Crystal & Space group & System & Method & Calculated largest energy gap near the Fermi level [eV] & Calculated energy separation between the highest filled and lowest empty states [eV] & experiment \\
\hline
rhombohedral LaAlO$_{3}$ & - & phosphorus atom occupying an aluminum lattice site (P$_{\mathrm{Al}}$), with 7.14% phosphorus & EV93 & 3.958 & 0.000 & undoped LaAlO3 (R-3c): band gap 5.6 eV (single crystal, optical measurement) \\
KIO3 & R3 & neutral O vacancy (site 3 of 4), 40-atom cell & DFT (r2SCAN) & 2.244 & 2.244 & undoped KIO3 (P1): optical gap 4.02 eV (single crystal, 298 K, optical absorption edge) \\